Formula	Symmetry	Case	experimental value	Functional	Remark	Result
body-centered tetragonal In	-	uniaxial strain ∥ [001]: +2%, transverse dimensions constant	-	PBEsol	-	resistivity times mean free path, ρλ (in the basal plane) 7.683 10⁻¹⁶ Ω m²; resistivity times mean free path, ρλ (along c) 7.197 10⁻¹⁶ Ω m²
orthorhombic Ga$_2$AlN$_3$	Imm2	+2% equibiaxial strain in (001)	-	r2SCAN	-	volume 11.3 Å³ per atom
hcp Co	P6$_3$/mmc	-2% uniaxial deformation along [1$\bar{1}$00]	unstrained Co (P63/mmc): volume = 11.07 Å³/atom (diffraction)	PBEsol	-	volume 10.3 Å³ per atom
tetragonal Ba$_2$In$_2$O$_5$	I$\bar{4}$2m	-	-	r2SCAN+D4	without LO-TO splitting	highest zone-center phonon frequency 703 cm⁻¹
Pb6SeTe5	C2/m	-	-	r2SCAN	-	formation energy -0.53 eV per atom
trigonal Ga$_3$P$_2$N	P3m1	-	-	r2SCAN	without LO-TO splitting	highest zone-center phonon frequency 588 cm⁻¹
rhombohedral Li$_2$MgZnH$_6$	R3	-	-	r2SCANh	-	computed band gap 3.54 eV
rhombohedral ScInS$_2$	R$\bar{3}$m	-1.5% equibiaxial strain in (0001)	-	HSE06	-	computed band gap 0.76 eV
monoclinic Ca$_2$ZrGeN$_4$	P2/m	pressurized to 4 GPa	-	HSE06	-	lattice constant a 5.590 Å; lattice constant b 3.153 Å; lattice constant c 5.835 Å; density 5.155 g/cm³; mean distance to the nearest neighbour 2.197 Å; mean distance from the Ge site to its 6 nearest neighbours 2.152 Å
tetragonal SrGa$_2$Se$_4$	I422	-	-	r2SCAN+D4	-	formation energy -1.22 eV per atom
Sn3PbSi2	Imm2	+2.4% biaxial strain in the (100) plane	-	HSE06	-	volume 31.5 Å³ per atom
monoclinic Ti$_3$NbB$_4$	Cm	-	-	r2SCAN	-	computed band gap 0.00 eV
triclinic Li$_2$ScTlS$_2$Se$_2$	P1	-2.25% uniaxial deformation along [010]	-	PBEsol	-	lowest optical phonon at the zone centre (negative if imaginary) 55.79 cm⁻¹
tetragonal Hg$_4$CdTe$_5$	I$\bar{4}$m2	-	-	r2SCAN	-	volume 35.5 Å³ per atom
trigonal NaYSe$_2$	P$\bar{3}$m1	same cell size and shape as NaInSe$_2$	-	HSE06	-	computed smallest direct gap 3.406 eV
tetragonal TiNbRu$_2$	P4/mmm	applied [100]–[001] shear of +3.6%	-	AM05	-	density of states within about 0.2 eV of the Fermi level 0.995 states/eV per atom; mean Fermi velocity 3.276 10⁵ m/s; energy relative to the unstrained cell 5.465 meV/atom; shear stress 3.247 GPa
MgCd2WO6	R3	at 5 GPa	-	HSE06	-	computed smallest direct gap 4.196 eV
tetragonal TiCuAl$_4$	I4/mmm	-	-	WC	-	volume 18.4 Å³ per atom
rhombohedral Cd$_4$HgSeTe$_4$	R3m	-	-	PET-OMat-S (machine-learned potential)	-	formation energy -0.42 eV per atom
hexagonal TaB$_2$	-	-	density = 12.6 g/cm³ (AlB2 type, X-ray), a = 3.078, c = 3.265 Å (AlB2 type)	r2SCAN	-	density 12.30 g/cm³; mean distance to the nearest neighbour 2.000 Å; lattice constant a 3.089 Å; lattice constant c 3.310 Å; mean distance from Ta to its 12 nearest neighbours 2.433 Å
rhombohedral YGaCO	R$\bar{3}$m	same cell size and shape as ScGaCO	-	r2SCAN	-	computed band gap 0.88 eV
Rb3Au2I	Immm	-	-	rev-vdW-DF2	-	volume 45.4 Å³ per atom
HP1-SiS$_2$	P2$_1$/c	uniaxial strain ∥ [010]: +2.4%, transverse dimensions constant	-	HSE06+D3	-	computed smallest direct gap 4.643 eV
cubic BNbO$_4$	F$\bar{4}$3m	+2% equibiaxial strain in (001)	-	HSE06+BSE	-	binding energy of the lowest direct exciton 2.064 eV; energy of the lowest bright exciton 4.149 eV; refractive index at 589 nm with excitons 1.769
orthorhombic Ta$_2$Mo$_3$W	Cmmm	-	-	r2SCAN	-	density 14.12 g/cm³; mean distance to the nearest neighbour 2.753 Å; lattice constant a 4.521 Å; lattice constant b 13.56 Å; lattice constant c 3.197 Å; mean distance from Ta to its 8 nearest neighbours 2.776 Å
orthorhombic CaS$_2$	Immm	-	-	N12	-	bulk modulus 49 GPa
tetragonal NiAu$_2$Zn$_3$	P4/mmm	-	-	optPBE-vdW	-	lowest optical phonon at the zone centre (negative if imaginary) 43.58 cm⁻¹
tetragonal Na$_5$CuO$_2$Te	P4/mmm	-	-	PBEsol	-	mean electron effective mass 0.46 electron masses
chalcopyrite ZnSiP2	I-42d	-	band gap = 2.07 eV (chalcopyrite)	HSE06	-	computed band gap 2.00 eV
tetragonal AgZn$_2$AlSe$_4$	I$\bar{4}$2m	-	-	vdW-DF3-opt2	-	mean electron effective mass 0.11 electron masses
orthorhombic BaPt$_2$P$_4$	Immm	-	-	r2SCAN	-	resistivity at 300 K 18.6 μΩ cm
monoclinic MgRuGe$_2$O$_6$	C2/m	same cell size and shape as MgRuPb$_2$O$_6$	-	r2SCAN	-	net magnetic moment 0.13 μB per atom